First-principles data

hexagonal Al1 Ru3 Si1 Y1 [P-6m2, hexagonal], Sc atom occupying an Y lattice site, 1 out of 6; PET-OMAD-S (machine-learned potential); energy of substitution: 0.60 eV
monoclinic Al5 Co1 Ni2 Rh2 [C2/m, monoclinic]; PET-OMat-S (machine-learned potential); isotropic shear modulus μ (Hill approximation): 53.78 GPa; Hill-averaged Young's modulus: 145.9 GPa; ν_VRH: 0.357; polycrystalline longitudinal sound velocity: 5.967 km/s; shear sound speed (polycrystalline): 2.815 km/s; Debye temperature from elastic wave velocities: 404.8 K
monoclinic ordered CdS0.2Te0.8 [Cm, monoclinic], Al atom occupying a Cd lattice site (site 4 of 5), 1 out of 15; PBE+D3(BJ) (remark: doubtful); M_tot per cell: 0.361 μB; largest atomic spin magnetic moment: 0.015 μB
trigonal Hf1 S1 Se1 [P-3m1, trigonal], neutral S monovacancy, 24-atom supercell; PBE0; largest atomic spin magnetic moment: 0.007 μB
vanadium dioxide(R), (100) slab, 6.9 Å thick film; DFT-LDA (remark: doubtful: it includes the strain energy of another functional's geometry); surface energy γ: 1.07 J/m2
FeCo [R-3m]; GGA-PBEsol (remark: doubtful); density of states N(E) averaged over approximately E_F ± 0.4 eV: 0.739 states/eV per atom; spin polarisation in the vicinity of the Fermi level: -57.39 %
trigonal Cd2 Se3 Sn1 [P-3m1, trigonal], neutral Cd monovacancy, pure-element reservoirs, 24-atom supercell; GGA-PBE; defect formation enthalpy ΔH_f: 1.05 eV
ordered Sb2S1.5Te1.5, neutral S-on-Te antisite defect (site 1 of 3) in a sheet, pure-element reservoirs, 20-atom supercell; PET-OMat-S (machine-learned potential); defect formation enthalpy ΔH_f: -0.36 eV
(001)-oriented orthorhombic Ir1 Ru1 surface [Pmmn, orthorhombic], 9.5 Å thick film; MACE-MPA-0 (machine-learned potential); surface energy γ: 3.53 J/m2
orthorhombic tantalum(V) oxide (Ta2O5) [Cmmm, orthorhombic], (010) slab, 6.6 Å thick film; GGA-PBE; ionization potential: 5.61 eV
orthorhombic Co4 Ni1 Y1 [Cmmm, orthorhombic]; MACE-MPA-0 (machine-learned potential); isotropic shear modulus μ (Hill approximation): 63.30 GPa; Hill-averaged Young's modulus: 166.2 GPa; Γ-point frequency of the computational cell's topmost phonon branch: 267.3 1/cm; enthalpy of mixing ΔH_mix from the P6/mmm end members YNi5 and YCo5: 17.27 meV atom⁻¹; ν_VRH: 0.313; polycrystalline longitudinal sound velocity: 5.514 km/s
zinc blende indium(III) nitride; GGA-PBE; V/N: 16.1 Å³ per atom; vs measured: InN (P63mc): volume 15.39 Å³/atom (diffraction)